HfSTe, sheet | DFT (PBEsol) | mean nearest-neighbor separation: 2.647 Å | height difference Δz between the highest and lowest atoms: 3.388 Å | a-axis length: 3.642 Å | average nearest-neighbor distance at the 6-coordinate Hf site: 2.711 Å
monoclinic TiWMoRuO8 (space group Pm) | AM05 | density of states N(E) averaged over approximately E_F ± 0.4 eV: 0.427 states/eV per atom
lead sulphide, 2D form | TPSS | VBM depth below vacuum: 4.35 eV
CoPd (space group P-6m2), +0.75% uniaxial strain along [0001] | DFT (PBEsol) | cell volume per atom: 12.8 A^3/atom
hexagonal InCuAgPd3 (space group P-6m2), at 2.5 GPa | vdW-DF | cell volume per atom: 17.0 A^3/atom
tetragonal calcium titanium trioxide (space group P4mm) | DFT (LDA) | static relative permittivity: 52.0 [observed: CaTiO3 (perovskite, Pnma): static permittivity 165 (298 K)]
trigonal elemental sulfur (space group P3121), at 1.5 GPa | SevenNet-l3i5+D3(BJ) (machine-learned potential) | cell volume per atom: 21.1 A^3/atom [observed: S (Fddd) at ambient pressure: volume 25.76 Å³/atom (298 K, diffraction)]
tetragonal magnesium ferrite (space group I41/amd), +2.4% biaxial strain in the (100) plane, other dimensions held | rigid-ion Morse (force field) (remark: doubtful) | strain energy: 14.61 meV atom⁻¹ | mean in-plane normal stress in the tension-positive convention: 8.971 GPa
InBGaAl2N5 (space group R3m) | DFT (PBEsol) | E_form: -0.65 eV/atom
trigonal Sn2VS4Se2 (space group P3m1) | PBE+D3(BJ) | total magnetic moment per atom: 0.11 μB/atom
hexagonal Li6CS (space group P-6m2), +1.5% biaxial strain in the (0001) plane | MACE-MPA-0 (machine-learned potential) | strain energy: 1.953 meV atom⁻¹ | mean in-plane normal stress in the tension-positive convention: 1.663 GPa
cinnabar mercury(II) telluride, +2% biaxial strain in the (0001) plane | GW (G₀W₀@PBEsol) | calculated bandgap energy: 1.29 eV [observed: unstrained HgTe (phase not stated): band gap 0.0 eV (zero-gap material)]
CaSeO4 (space group Cmcm) | DFT (PBEsol) | min. optical phonon freq. at Γ (imag. as negative): 46.38 1/cm | average high-frequency dielectric constant: 3.053 | n_∞ (orientational average): 1.747
CdMgCl4, 2D form | vdW-DF | calculated smallest valence-to-conduction band gap at the same k-point: 4.208 eV
hcp elemental ruthenium, at 4 GPa | DFT (PBEsol) | density of states N(E) averaged over approximately E_F ± 0.2 eV: 0.778 states/eV per atom | VRH shear modulus G: 229.0 GPa | E_VRH: 569.5 GPa | C11: 666.1 GPa | C12: 214.6 GPa | C13: 204.4 GPa [observed: Ru (P63/mmc) at ambient pressure: shear modulus 172.6 GPa; Ru (hcp, P63/mmc) at ambient pressure: Young's modulus 413.8 GPa, C13 168.2 GPa (single crystal, 298 K); Ru (hexagonal, P63/mmc) at ambient pressure: C11 576.3 GPa (single crystal, 293 K, ultrasonic), C12 188 GPa (single crystal, 298 K)]
tetragonal NaSbV2O6 (space group P4mm) | PBE+U | a-axis length: 5.339 Å | c lattice constant: 4.824 Å